Simulation summary

crystal	symmetry	functional	remark	heat of formation [eV/atom]	measured
VOF3 (vanadium trifluoride oxide)	Cmc21, No. 36	DFT-LDA	doubtful: it includes the strain energy of another functional's geometry	-2.80	-
LuCoH3	Cmcm, No. 63	BEEF-vdW	doubtful: it includes the strain energy of another functional's geometry	-0.36	-
LaSbO4 (lanthanum orthoantimonate)	C2/c, No. 15	r²SCAN+D4	-	-2.59	-
LaRhAsF	P4/nmm, No. 129	r²SCAN+SOC	-	-2.24	-
CdAl4Sb2As2Se	Pm, No. 6	MACE-MPA-0 (machine-learned potential)	-	-0.36	-
TaAlB	Cmcm, No. 63	DFT-LDA	doubtful: it includes the strain energy of another functional's geometry	-0.53	-
TiCu4	Pnma	BEEF-vdW	doubtful: it includes the strain energy of another functional's geometry	-0.05	formation enthalpy -27.65 kJ/mol (calorimetry)
PtVMoSe6	Cm, No. 8	rMS-RPBEl	doubtful: it includes the strain energy of another functional's geometry	-0.42	-
SrAuP	Pmmm, No. 47	GGA-PBEsol	-	-0.86	-
Ba4Zn2As2BiSb	Pm, No. 6	N12	doubtful: it includes the strain energy of another functional's geometry	-0.71	-
double perovskite La2ZnPtO6	-	GGA-PBEsol	-	-2.28	-
SrSc4Zn5	P4/mmm, No. 123	GGA-PBEsol	-	-0.31	-
Y2ScGe2	P4/mbm, No. 127	r²SCAN+SOC	doubtful: it includes the strain energy of another functional's geometry	-0.95	-
VSnGe	P3212, No. 153	PET-OMat-S (machine-learned potential)	-	0.05	-
Sn5Se5S	C2/m, No. 12	PET-MAD-S 1.6 (machine-learned potential)	-	-0.40	-
Sr2PtSn6	P-3m1, No. 164	DFT-LDA	doubtful: it includes the strain energy of another functional's geometry	-0.56	-
Y2Sc4Ge3O2	I4/mmm, No. 139	DFT-LDA	doubtful: it includes the strain energy of another functional's geometry	-1.87	-
HfZrSn	Pnma	GAM	doubtful: it includes the strain energy of another functional's geometry	-0.42	-
YAgSn2S4	P2/m, No. 10	BEEF-vdW	-	-0.89	-
Fe3Co2Pt4	C2/m, No. 12	GGA-PBEsol	-	-0.13	-
Ga4AlP5	R3m, No. 160	GGA-PBEsol	-	-0.44	-
Pd3TeS2	R32, No. 155	rSCAN	doubtful: it includes the strain energy of another functional's geometry	-0.24	-
Zr3TaC2	P-3m1, No. 164	r²SCAN	-	-0.70	-
TiCoNi4Al4	Cm, No. 8	r²SCAN	-	-0.61	-
CaPtCuGa2	I-4m2, No. 119	GGA-PBEsol	-	-0.56	-
TaPO5	P4/nmm, No. 129	optB88-vdW	-	-2.80	-
Mg2Cd3S4Te	I-4m2, No. 119	GGA-PBEsol	-	-0.88	-
ZrTiSeTe3	Pm	MS1	doubtful: it includes the strain energy of another functional's geometry	-0.93	-
Ag5Cu3	Pmm2, No. 25	MACE-MPA-0 (machine-learned potential)	-	0.07	-
TiTa5Al2C4	P-3m1, No. 164	GGA-PBEsol	-	-0.70	-
NbWMo2	F-43m	HSE	doubtful: it includes the strain energy of another functional's geometry	-0.07	-
Zr9Mo4O3	P63/mmc, No. 194	HSE	-	-1.13	-